## SbGaPAs (Pm, No. 6)
PBE results
density: 4.786 g/cm³
mean distance to the nearest neighbour: 2.497 Å
lattice constant a: 6.454 Å
lattice constant b: 4.001 Å
lattice constant c: 12.37 Å
β of the conventional cell: 104.3 °

## PbGeCTe (R3m, No. 160)
rev-vdW-DF2 results
density: 8.037 g/cm³
mean distance to the nearest neighbour: 2.301 Å
lattice constant a: 3.309 Å
lattice constant c: 27.42 Å
mean distance from the Te site to its first shell of neighbours: 2.767 Å

## Al7Te10 (R32, No. 155)
PBE results
density: 4.213 g/cm³
mean distance to the nearest neighbour: 2.630 Å
lattice constant a: 14.82 Å
lattice constant c: 18.21 Å
mean distance from the Al site to its 4 nearest neighbours: 2.669 Å
experiment: a = 14.395, c = 17.932 Å (crystal structure determination)

## Pt3LiB (P6/mmm, No. 191)
PBEsol results
density: 14.18 g/cm³
mean distance to the nearest neighbour: 2.250 Å
lattice constant a: 5.450 Å
lattice constant c: 5.490 Å
mean distance from the Li site to its first shell of neighbours: 3.032 Å

## AlGaInAs3 (Pmn2_1, No. 31)
PBEsol results
density: 4.914 g/cm³
mean distance to the nearest neighbour: 2.484 Å

## MoSSe (P6_3mc, No. 186)
PBE+D3(BJ) results
density: 6.234 g/cm³
mean distance to the nearest neighbour: 2.443 Å
lattice constant a: 3.210 Å
lattice constant c: 12.36 Å
mean distance from the Mo site to its 6 nearest neighbours: 2.463 Å

## InMgNH2 (P-6m2, No. 187)
rev-vdW-DF2 results
density: 2.729 g/cm³
mean distance to the nearest neighbour: 2.182 Å
lattice constant a: 3.447 Å
lattice constant c: 9.175 Å
mean distance from the Mg site to its 6 nearest neighbours: 2.309 Å

## Cd2PbS3 (Cc, No. 9), ordered P1 structure
PBEsol results
density: 5.426 g/cm³
mean distance to the nearest neighbour: 2.550 Å
lattice constant a: 7.322 Å
lattice constant b: 13.58 Å
lattice constant c: 6.925 Å
β of the conventional cell: 110.1 °

## Ni2Cs2Cl3I3 (Cm, No. 8), AFM stacking of FM (001) layers
PBE results
density: 4.157 g/cm³
mean distance to the nearest neighbour: 2.775 Å

## CdMg4O5 (R-3m, No. 166)
PBE results
density: 4.624 g/cm³
mean distance to the nearest neighbour: 2.159 Å
lattice constant a: 3.072 Å
lattice constant c: 38.18 Å
mean distance from the Cd site to its 6 nearest neighbours: 2.346 Å

## PbSb2Te4 (I-4m2)
PBEsol results
density: 6.845 g/cm³
mean distance to the nearest neighbour: 3.027 Å
lattice constant a: 6.152 Å
lattice constant c: 12.32 Å
mean distance from the Pb site to its 6 nearest neighbours: 3.107 Å

## wurtzite cadmium(II) sulfide (P6_3mc, No. 186), starting prototype: wurtzite
r²SCAN results
density: 4.709 g/cm³
mean distance to the nearest neighbour: 2.547 Å
lattice constant a: 4.168 Å
lattice constant c: 6.774 Å
shortest distance from Cd to another atom: 2.547 Å
experiment: density = 4.82 g/cm³ (hexagonal, 298 K), a = 4.137, c = 6.716 Å (300 K)

## cadmium metastannate (R32, No. 155)
PBEsol results
density: 7.150 g/cm³
mean distance to the nearest neighbour: 2.115 Å
lattice constant a: 5.581 Å
lattice constant c: 14.42 Å
mean distance from the Cd site to its 6 nearest neighbours: 2.331 Å
experiment: CdSnO3 (perovskite type, Pnma): density = 7.615 g/cm³ (X-ray cell volume)

## strontium hafnium selenide (Pm-3m, No. 221)
PBEsol results
density: 6.095 g/cm³
mean distance to the nearest neighbour: 2.791 Å
lattice constant a: 5.156 Å
mean distance from the Se site to its 2 nearest neighbours: 2.578 Å

## Al3PAsSb (P3m1, No. 156)
PBEsol results
density: 3.550 g/cm³
mean distance to the nearest neighbour: 2.454 Å
lattice constant a: 4.077 Å
lattice constant c: 10.03 Å
mean distance from the Al site to its 4 nearest neighbours: 2.503 Å

## Ge2Bi2Se2Te3 (Cm, No. 8)
PBEsol results
density: 6.934 g/cm³
mean distance to the nearest neighbour: 2.763 Å
lattice constant a: 13.27 Å
lattice constant b: 5.941 Å
lattice constant c: 9.412 Å
β of the conventional cell: 134.5 °

## orthorhombic RbH2PO4 (Fdd2)
PBE results
density: 2.690 g/cm³
mean distance to the nearest neighbour: 1.463 Å
lattice constant a: 10.93 Å
lattice constant b: 11.13 Å
lattice constant c: 7.410 Å
shortest distance from Rb to another atom: 3.016 Å
experiment: a = 10.672, b = 10.8, c = 7.242 Å (diffraction, on the paper's own axes); RbH2PO4 (H2_2, I-42d): density = 2.869 g/cm³

## sulphur (Pbam, No. 55), 4.5 GPa
PBEsol results
density: 3.053 g/cm³
mean distance to the nearest neighbour: 2.087 Å
shortest distance from S to another atom: 2.087 Å
experiment: S (rhombic α, Fddd) at ambient pressure: density = 2.07 g/cm³ (293 K)

## PbHgTe2 (P-4m2, No. 115)
PBE results
density: 6.449 g/cm³
mean distance to the nearest neighbour: 2.968 Å
lattice constant a: 4.882 Å
lattice constant c: 7.163 Å
mean distance from the Pb site to its 4 nearest neighbours: 3.161 Å

## lead zirconate titanate 50/50 (Amm2, No. 38)
PBE results
density: 7.446 g/cm³
mean distance to the nearest neighbour: 2.033 Å

## CuPtCo2 (Cm, No. 8)
PBEsol results
density: 12.97 g/cm³
mean distance to the nearest neighbour: 2.494 Å
lattice constant a: 8.451 Å
lattice constant b: 2.611 Å
lattice constant c: 4.448 Å
β of the conventional cell: 100.9 °

## ReTiSe4 (P-6m2, No. 187)
PBE+D3(BJ) results
density: 7.510 g/cm³
mean distance to the nearest neighbour: 2.534 Å
lattice constant a: 3.397 Å
lattice constant c: 12.17 Å
mean distance from the Ti site to its 6 nearest neighbours: 2.546 Å

## AlGaN2 (Cm, No. 8), Cm site ordering, fraction of unlike pairs = 44%
PBE results
density: 4.626 g/cm³
mean distance to the nearest neighbour: 1.922 Å
lattice constant a: 11.65 Å
lattice constant b: 3.173 Å
lattice constant c: 7.522 Å
β of the conventional cell: 105.0 °

## Ge2BiSb3S8 (Cm, No. 8)
rev-vdW-DF2 results
density: 4.916 g/cm³
mean distance to the nearest neighbour: 2.652 Å
lattice constant a: 25.27 Å
lattice constant b: 3.888 Å
lattice constant c: 6.736 Å
β of the conventional cell: 95.05 °